First-principles data

LaRuAuGa2 (space group P4/nmm) / r²SCAN / enthalpy of formation -0.58 eV atom⁻¹
MgCd3 (space group Pmmn) / r²SCAN / average volume per atom 21.0 Å^3/atom; vs observed: MgCd3 (P63/mmc): volume = 21.22 Å³/atom (diffraction)
Fe2Ir5 (space group Immm) / PBEsol (remark: not the ground state) / magnetization M 0.55 μB/atom
MoSbF6 (space group R-3), constrained to the MoBiF6 lattice / HSE06 / max. atomic spin moment m_s 2.629 μ_B / median optical transition energy 9.882 eV
Ba2LaSbO6 (space group Fm-3m), constrained to the Ba2DySbO6 lattice / HSE06 / computed smallest valence-to-conduction band gap at the same k-point 6.151 eV
TiIr2Ni (space group I-4m2) / PBEsol / DOS within ~0.2 eV of E_F 1.061 states/eV per atom / mean Fermi speed 2.346 10⁵ m/s
Hf2Zr2NbN5 (space group R-3m) / HSE06 / average volume per atom 11.5 Å^3/atom
C6H18Cl4P2Si (space group P2_1/c) / r2SCAN+D3(BJ) / computed bandgap energy 4.74 eV
Ta2Co3Al3 (space group P4mm) / MACE-MPA-0 (machine-learned potential) / incompressibility 162 GPa
Cu2MgGeS2Se2 (space group C2) / HSE06 / mean Mg-site bond distance (CN = 4) 2.528 Å
orthorhombic BaSi2 (space group Pnma), biaxially strained by +3.6% in the (100) plane, cell otherwise fixed / PBEsol / computed smallest valence-to-conduction band gap at the same k-point 0.807 eV; vs observed: BaSi2 (Pnma): smallest direct gap = 1.39 eV (film, 500 nm, 295 K, direct absorption edge from photocurrent spectrum)
wurtzite ZnTe, under biaxial strain of -1.6% in the (10-10) plane / N12 / hole effective mass (harmonic mean over directions) 0.253 m_e / strain energy 4.377 meV per atom / average in-plane stress (tensile positive) -1.546 GPa; vs observed: unstrained ZnTe (phase not stated): hole mass = 0.6 m_e (directional geometric average mass)
PbI2, two-dimensional (2D) nanosheet / HSE06@PBE / computed smallest valence-to-conduction band gap at the same k-point 3.561 eV
ordered LiSn0.5Ge0.5S2 (space group Cm) / HSE06 / computed bandgap energy 2.50 eV
SrNiSO6 (space group P312), under biaxial strain of +0.5% in the (0001) plane / HSE06 / electron effective mass m* 2.75 m_e
Be4ZnSe5 (space group I-4m2) / r²SCAN (remark: doubtful) / electron effective mass m* 0.40 m_e